Computed values

Q: What does r²SCAN give for Nb$_2$Cr$_2$C$_3$ (Cmcm)?
A: The net moment is 0.00 μB per atom.

Task: estimate the r²SCAN result for A15 V$_3$As (Pm-3n).
Answer: density 7.27 g/cm³, energy above competing phases -96 meV/atom, cohesive energy 4.73 eV/atom and states at Fermi level 0.40 per eV per atom

Task: estimate the r²SCAN result for HgCd4Te5 (I-4) (temperature: 300).
Answer: lattice thermal conductivity along c at 300 K by the Boltzmann equation in r2SCAN 1.40 W/(m K)

Q: What does r²SCAN give for Y2Rh9B6 (P6/mmm)?
A: The net moment is 0.00 μB per atom.

Q: What does r²SCAN give for La$_3$SiN (Pnma)?
A: The largest atomic moment is 0.07 μB, the magnetisation is 0.06 T and the size of the spin polarisation at Fermi level is 6 %.

Q: What does r²SCAN give for Ag$_2$CrO$_2$ (P-3m1)?
A: The largest atomic moment is 2.30 μB, the magnetisation is 0.49 T, the size of the spin polarisation at Fermi level is 84 % and the lead of parallel spins over the best other order is 5 meV per magnetic atom.

Task: estimate the r²SCAN, from the elastic constants result for beta-Sr$_2$SiO$_4$ (P2$_1$/c).
Answer: longitudinal sound speed of a polycrystal 5.91 km/s, shear sound speed of a polycrystal 3.31 km/s and Debye temperature from the elastic constants 453 K

Task: estimate the r²SCAN result for Co$_7$Pd (Fm-3m).
Answer: bulk modulus 202 GPa

Task: estimate the at 0 K, r²SCAN result for Ti$_3$Sn$_2$O$_{10}$ (P1).
Answer: largest clamped Pockels coefficient r 30.93 pm/V, clamped n³r in the best direction 385.0 pm/V and largest clamped n³r over the permittivity along the field 5.79 pm/V

Q: What does r²SCAN+rVV10 give for a Sc$_4$TeS$_2$(023) slab (Cmcm)?
A: The surface energy is 1.05 J/m².

Q: What does r²SCAN+DMFT at 600 K with no U on the anions, paramagnetic, from the conductivity under 0.5 eV give for Ti$_2$SnN (P6$_3$/mmc)?
A: The plasma energy of the conductivity under 0.5 eV by DMFT is 5.27 eV.

Q: What does r²SCAN give for V8O (P42/mnm)?
A: The density is 6.31 g/cm³, the energy above competing phases is -31 meV/atom, the cohesive energy is 5.01 eV/atom and the states at Fermi level is 0.80 per eV per atom.

Q: What does r²SCAN+rVV10 give for LiSnP (P63mc)?
A: The shear modulus is 19 GPa and the Young's modulus is 47 GPa.

Task: estimate the r²SCAN+rVV10 result for VSe$_5$ (P-1).
Answer: energy of formation -0.38 eV per atom

Measurements on LaF3 (P-3c1) find a band gap of 9.7 eV.
Task: estimate the DD-RSH-CAM with spin-orbit coupling result for LaF$_3$ (P6$_3$/mmc).
Answer: calculated band gap 12.60 eV

As measured, TiO2 (rutile, P42/mnm) has a linear thermal expansion coefficient of 8.8 10⁻⁶/K and a Grüneisen parameter of 1.65 (293 K).
Q: What does r²SCAN, quasi-harmonic to first order give for TiO$_2$-II?
A: The mean linear thermal expansion at 300 K by r2SCAN is 6.4 10⁻⁶/K, the mean linear thermal expansion from 300 to 1000 K by r2SCAN is 7.8 10⁻⁶/K, the mean Grüneisen parameter at 300 K by r2SCAN is 1.43 and the thermal pressure coefficient at 300 K by r2SCAN is 4.28 MPa/K.

Task: estimate the r²SCAN+rVV10 result for a perovskite TmRhO$_3$(210) slab.
Answer: surface energy 2.44 J/m²

Task: estimate the r²SCAN result for Lu$_3$Sb$_5$O$_{12}$ (I-43m).
Answer: volume 15.2 Å³ per atom

Q: What does r²SCAN give for TaGaAl$_2$ (I4/mmm)?
A: The volume is 15.6 Å³ per atom.

Q: What does r²SCAN+rVV10 give for the (120) surface of AgMg2GaTe4 (Pmn21)?
A: The surface energy is 0.41 J/m².

Task: estimate the HSE06 result for Ba3CoO5 (I4/mcm).
Answer: calculated band gap 1.91 eV

In the lab, GeO2 (P42/mnm) shows a thermal conductivity of 52.9 W/(m K) (film, 1100 nm, along c, 300 K, time-domain thermoreflectance).
Q: What does Boltzmann equation in the hybrid HSE06 give for alpha-PbO2-type GeO$_2$?
A: The share of the lattice thermal conductivity that is tunnelling between modes at 300 K by the Boltzmann equation in HSE06 is 1.47 %, the ratio of the best direction's lattice thermal conductivity to the worst's at 300 K by the Boltzmann equation in HSE06 is 1.24, the lattice thermal conductivity in its worst direction at 300 K by the Boltzmann equation in HSE06 is 24.73 W/(m K), the mean width of the phonons, as a share of their frequency, at 300 K by the Boltzmann equation in HSE06 is 0.88 %, the mean lattice thermal conductivity at 300 K by the Boltzmann equation in HSE06 is 28.26 W/(m K) and the mean lattice thermal conductivity in HSE06 at 300 K in grains of 20 nm is 9.05 W/(m K).

Q: What does r²SCAN give for a TmZnAsO(103) slab (P4/nmm) (remark: may be polar)?
A: The surface energy is 0.96 J/m².

Q: What does HSE06 give for Lu$_2$O$_2$(CN$_2$) (P-3m1) (temperature: 300)?
A: The lattice thermal conductivity along c at 300 K by the Boltzmann equation in HSE06 is 5.48 W/(m K).

Q: What does G₀W₀@r²SCAN give for Mg$_2$Ni$_3$Si Laves phase?
A: The lifetime of electrons at 2 eV by G0W0 is 6.1 fs, the inelastic mean free path of electrons at 2 eV by G0W0 is 4.3 nm, the inelastic mean free path of electrons at 5 eV by G0W0 is 1.7 nm, the lifetime of holes at 2 eV by G0W0 is 3.1 fs and the inelastic mean free path of holes at 2 eV by G0W0 is 0.45 nm.

Q: What does Boltzmann equation in r²SCAN+rVV10 give for AgGaSnS$_4$ (I-4) (temperature: 300)?
A: The mean lattice thermal conductivity at 300 K by the Boltzmann equation in r2SCAN is 3.75 W/(m K), the lattice thermal conductivity in r2SCAN with dispersion forces at 300 K in the worst direction is 1.48 W/(m K), the ratio of the lattice thermal conductivity in r2SCAN with dispersion forces at 300 K in the best direction to that in the worst is 3.31, the mean width of the phonons, as a share of their frequency, in r2SCAN with dispersion forces at 300 K is 2.4 % and the share of the lattice thermal conductivity that is tunnelling between modes at 300 K by the Boltzmann equation in r2SCAN is 3.44 %.

Task: estimate the r²SCAN result for AuInSe2 (Cc).
Answer: volume 27.9 Å³ per atom

Task: estimate the r²SCAN result for Pd$_5$AlSb (P4/mmm).
Answer: energy of formation -0.58 eV per atom

Q: What does r²SCAN give for Tb$_4$PdGa$_{12}$ (Im-3m) (temperature: 900, phases: crystal)?
A: The volume of the crystal at 900 K, by ab initio dynamics is 19.49 Å³ per atom.

Q: What does r²SCAN give for CsCl-type ScCd?
A: The energy of formation is -0.33 eV per atom.

Q: What does r²SCAN give for Mn2CoB2 (Cmmm)?
A: The largest atomic moment is 2.71 μB, the magnetisation is 1.76 T, the size of the spin polarisation at Fermi level is 53 % and the lead of parallel spins over the best other order is 52 meV per magnetic atom.

Q: What does r²SCAN give for LaPtI (P-3m1)?
A: The shear modulus is 8 GPa and the Young's modulus is 20 GPa.